Simulation summary

Na3PBr6 (space group Fm-3m, No. 225), under an applied pressure of 1 GPa
functional: GGA-PBE
mean atomic volume: 30 Å³/atom

Co3NiNb2 (space group P6_3/mmc, No. 194)
functional: GGA-PBEsol
computed band gap: 0.0 eV

Ta2VAl9 (space group Fmmm)
functional: MACE-MPA-0 (machine-learned potential)
remark: without LO-TO splitting
highest phonon wavenumber at q = 0 (without LO–TO splitting): 379 1/cm

B-Nb2O5 (space group C2/c), -0.5% uniaxial strain along [100]
functional: SevenNet-0 (machine-learned potential)
E(ε) − E(0): 0.178 meV per atom
σ (uniaxial, tension positive): -0.898 GPa

Mg2Co (space group P-3m1, No. 164)
functional: SCAN
remark: doubtful: it includes the strain energy of another functional's geometry
E_f: 0.1 eV per atom

zirconium chloride (ZrCl4) (space group P2/c, No. 13)
functional: r²SCAN+D3(BJ)
cell length a: 6.313 Å
cell parameter along the b axis: 7.350 Å
lattice parameter c: 6.220 Å
ρ: 2.838 g/cm³
mean nearest-neighbor separation: 2.393 Å
cell angle beta (conventional cell): 109.1 degrees
measured: a = 6.361, b = 7.407, c = 6.256 Å (X-ray diffraction, on the paper's own axes), density 2.8 g/cm³ (298 K)

simple cubic arsenic
functional: LDA
⟨v_F⟩: 16.42 10⁵ m/s

ordered InTe0.5Se0.25S0.25 (space group Fmm2, No. 42), biaxially strained by -1% in the (010) plane
functional: GGA-PBEsol
mean atomic volume: 28 Å³/atom

merenskyite (palladium ditelluride), biaxially strained by +2% in the (0001) plane
functional: RPBE
density of states within about 0.2 eV of the Fermi energy: 0.507 states/eV per atom
E(ε) − E(0): 6.486 meV per atom
mean in-plane stress σ_∥ (positive = tensile): 1.913 GPa

MoPtS4 (space group P2/m, No. 10)
functional: rev-vdW-DF2
incompressibility: 54 GPa

AgLuSb4O12 (space group P-1, No. 2)
functional: vdW-DF-C09
remark: doubtful
density of states within about 0.4 eV of the Fermi energy: 0.063 states/eV per atom

NbTaTiO6 (space group C2/m, No. 12)
functional: r²SCAN
density of states within about 0.4 eV of the Fermi energy: 0.264 states/eV per atom

HfZr2CN2 (space group C2/m)
functional: PET-OMat-S (machine-learned potential)
E_f: -1.6 eV per atom

ordered WGe0.6Si1.4 (space group Fmm2, No. 42), biaxially strained by +1.5% in the (001) plane
functional: GGA-PBEsol
density of states within about 0.4 eV of the Fermi energy: 0.170 states/eV per atom

AlB2-type hafnium diboride, -3% [0001] uniaxial strain
functional: r²SCAN
remark: without LO-TO splitting
highest phonon wavenumber at q = 0 (without LO–TO splitting): 785 1/cm

ZrTiSe4, sheet, -1.6% biaxial strain in its plane
functional: GFN1-xTB (tight binding)
min. optical phonon freq. at Γ (imag. as negative): 56.13 1/cm

B2 AgSc (space group Pm-3m)
functional: GGA-PBEsol
elastic modulus C44: 48.83 GPa
Poisson's ratio from the Hill-averaged bulk and shear moduli: 0.325
isotropic aggregate V_P: 4.622 km s⁻¹
transverse sound velocity v_t of the polycrystalline aggregate: 2.354 km s⁻¹
θ_D from elastic constants: 292.3 K

NbHfO4 (space group P2_1/c, No. 14)
functional: GGA-PBE
mean atomic volume: 12 Å³/atom

ordered PbZr0.5Ti0.5O3 (space group Amm2, No. 38), under an applied pressure of 15 GPa
functional: GGA-PBEsol
cell length a: 3.912 Å
cell parameter along the b axis: 7.825 Å
lattice parameter c: 7.997 Å
ρ: 8.811 g/cm³
mean nearest-neighbor separation: 2.028 Å
min. Zr–1NN distance: 1.957 Å

rutile GeO2 (space group P42/mnm), +2% biaxial strain in the (001) plane, other dimensions held
functional: HSE06@PBE
computed band gap: 2.9 eV
measured: unstrained GeO2 (rutile, P42/mnm): band gap 4.68 eV (10 K, optical absorption)

ZrAl2BaO6 (space group Imm2, No. 44)
functional: MACE-MPA-0 (machine-learned potential)
remark: without LO-TO splitting
highest phonon wavenumber at q = 0 (without LO–TO splitting): 728 1/cm

AuSbS2 (space group P4mm), +2.4% uniaxial strain along [110]
functional: PBE+D3(BJ)
density of states within about 0.2 eV of the Fermi energy: 0.231 states/eV per atom
⟨v_F⟩: 10.46 10⁵ m/s
σ (uniaxial, tension positive): 3.039 GPa

Rh2O3(II)-type gallium sesquioxide
functional: HSE06@PBE
computed minimum direct band gap: 4.283 eV
measured: Ga2O3 (β, C2/m): smallest direct gap 4.9 eV (ARPES)

wilkmanite (Ni3Se4) (space group C2/m), +4.5% biaxial strain in the (010) plane
functional: LAK
density of states within about 0.2 eV of the Fermi energy: 0.637 states/eV per atom

Cu5Ni (space group R-3m, No. 166), constrained to the PtCu5 lattice
functional: GGA-PBE
density of states within about 0.2 eV of the Fermi energy: 0.549 states/eV per atom

NaScF4 (space group R-3m)
functional: SevenNet-0 (machine-learned potential)
remark: without LO-TO splitting
highest phonon wavenumber at q = 0 (without LO–TO splitting): 455 1/cm

zinc-blende aluminium antimonide, -1.6% [110] uniaxial strain
functional: HSE
computed minimum direct band gap: 2.330 eV
measured: unstrained AlSb (zincblende, F-43m): smallest direct gap 2.32 eV (77 K, optical)

PbHfSr2O6 (space group P4/m, No. 83)
functional: GGA-PBE
cell length a: 5.851 Å
lattice parameter c: 4.260 Å
ρ: 7.479 g/cm³
mean nearest-neighbor separation: 2.204 Å

WV (space group Cmmm, No. 65), biaxially strained by -4.5% in the (001) plane
functional: CHGNet 0.3.0 (machine-learned potential)
E(ε) − E(0): 59.09 meV per atom
mean in-plane stress σ_∥ (positive = tensile): -14.79 GPa

14H-SiC (space group P3m1), +0.8% uniaxial strain along [1-100]
functional: EDIP (force field)
E(ε) − E(0): 0.786 meV per atom
σ (uniaxial, tension positive): 3.028 GPa

Ga2InAs3 (space group P3m1, No. 156)
functional: GGA-PBEsol
remark: doubtful
G_H: 31.68 GPa
polycrystalline Young's modulus (Hill): 81.38 GPa
elastic modulus C11: 105.9 GPa
elastic modulus C12: 46.78 GPa
elastic modulus C13: 33.05 GPa
elastic modulus C33: 128.9 GPa

PdTiSi2 (space group Pmn2_1, No. 31), +0.5% [001] uniaxial strain
functional: GGA-PBE
computed band gap: 0.0 eV